tetragonal Ta8Au(110) slab in No. 139, 6.8 Å thin film
functional: HSE
remark: doubtful: it includes the strain energy of another functional's geometry
surface energy σ: 3.14 J/m²

Cu8Si in I4/mmm, (100) surface, 7.5 Å film
functional: GGA-PBEsol
surface energy σ: 1.80 J/m²

monoclinic Ge4Sn4SeS3Te4 in No. 6
functional: PET-OMAD-S (machine-learned potential)
isotropic shear modulus μ (Hill approximation): 20.69 GPa
Young's modulus (Voigt–Reuss–Hill average): 52.99 GPa
highest Γ-point phonon frequency of the simulation cell: 212.4 cm-1
mixing enthalpy with respect to R3m GeSnSTe and R3m GeSnSeTe: 1.708 meV per atom
Hill-averaged Poisson ratio: 0.281
speed of sound (longitudinal, polycrystalline): 3.378 km/s

orthorhombic Ta2NbMoSe8 in No. 44, P_Se (site 4 of 4), 1 out of 16
functional: r2SCAN+D3(BJ)
lattice parameter a: 3.423 Å
cell length b: 25.69 Å
unit-cell parameter c: 5.931 Å
average bond length at the dopant site (3 nearest neighbors): 2.401 Å
ΔV_atom/V_atom: -0.159 %

Ga2Al4N3P3 in Cm, Fe substituting for Ga (4-fold site), 1 in 4
functional: GGA-PBEsol
net μ_spin per cell: 3 μ_B
largest atomic spin magnetic moment: 2.431 μ_B

2H-stannic sulfide in No. 164, Si_Sn, 11.1% Si doping
functional: TPSSh
calculated width of the largest electronic gap close to EF: 2.080 eV
calculated E_gap (HOMO-LUMO): 2.080 eV
lab value: undoped SnS2 (P-3m1): band gap 2.29 eV (300 K, piezoreflectance)

tetragonal CaNiSb2(100) slab in No. 129, 4.3 Å thin film
functional: r²SCAN
remark: doubtful
density of states N(E) averaged over approximately EF ± 0.2 eV: 0.597 states/eV per atom

UPtSn in P-62m, (10-10) surface, 12.6 Å film
functional: PBEsol+D3(BJ)-ATM
calculated VBM–CBM gap: 0.00 eV

monoclinic In2Ga2Te3S3 in No. 8
functional: HSEsol
median energy of optical excitations: 4.886 eV

HfRhAl in Pnma, (001) surface, 11.2 Å film
functional: rev-vdW-DF2
workfunction: 4.09 eV

trigonal BaInTeO6(11-20) slab in No. 149, 8.2 Å thin film
functional: HSE
remark: doubtful: it includes the strain energy of another functional's geometry
surface energy σ: 0.89 J/m²

Fe5Si3 in P63/mcm, Nb substituting for Fe (8-fold site), 1 in 20
functional: GGA-PBEsol
density of states N(E) averaged over approximately EF ± 0.4 eV: 0.895 states/eV per atom
spin polarization near the Fermi level: -27.00 %
net μ_spin per cell: 26.38 μ_B
largest atomic spin magnetic moment: 1.778 μ_B

MnAu5Zn2 in Pbam, neutral Mn vacancy, 32-atom cell, from the pure elements
functional: GGA-PBEsol
energy of formation: 0.20 eV

tetragonal Ti3Ag2 in No. 139, Ti_Ag^{0}, supercell of 25 atoms, under silver-rich conditions
functional: r2SCAN+D3(BJ)
energy of formation: 0.86 eV

monoclinic In3Se4(010) slab in No. 12, 9.9 Å thin film
functional: GGA-PBEsol
surface energy σ: 0.38 J/m²

Mg2SeI2, V_Se^{0} in a sheet, 35-atom host supercell
functional: TASK
electron affinity (EA): 2.31 eV

trigonal Ba3HfTi2O9 in No. 164, V_Ti^{0}, 30-atom host supercell
functional: SOGGA11
remark: doubtful: the moment doesn't fit the electron count, so bands are partly filled on this k-mesh
net μ_spin per cell: 1.86 μ_B
largest atomic spin magnetic moment: 0.460 μ_B

cubic AgAl7 in No. 225, Zn_Al (next to 2 Ag and 10 Al), 1 out of 28
functional: r²SCAN
substitutional energy: 0.14 eV

hexagonal Pd3Au3Ga2(10-10) slab in No. 189, 12.2 Å thin film
functional: HSE
density of states N(E) averaged over approximately EF ± 0.2 eV: 0.299 states/eV per atom

tetragonal Ag2CuSnSe4 in No. 121
functional: GGA-PBEsol
V/N: 24.7 Å³/atom

Pb5S2SeTe2 in Imm2
functional: HSE
calculated VBM–CBM gap: 0.78 eV

tetragonal Fe2MnSnN in No. 123, Ga_Sn, 25% Ga doping
functional: PBEsol+DMFT
largest persistent d-electron local moment in the paramagnet: 1.480 μ_B
largest equal-time local magnetic moment of any d shell: 2.396 μ_B

tetragonal Nb8Au(100) slab in No. 139, 4.8 Å thin film
functional: optB88-vdW
workfunction: 3.88 eV

monoclinic TiSnTaS6 in No. 8, atomically thin sheet, 2-layer
functional: rVV10
calculated VBM–CBM gap: 0.00 eV